Calculated properties

wurtzite InN (P63mc)
functional: r²SCAN
volume per atom: 15.6 A^3/atom
experiment: volume 15.39 Å³/atom (diffraction)

tetragonal ZrSi5N8 (I-4)
functional: PBE
computed E_g^dir: 3.273 eV

Rb6BiAs (P4/mmm), at 3 GPa
functional: PET-OMat-S (machine-learned potential)
volume per atom: 36.3 A^3/atom

Ge3Si7 (Imm2)
functional: LDA
volume per atom: 20.2 A^3/atom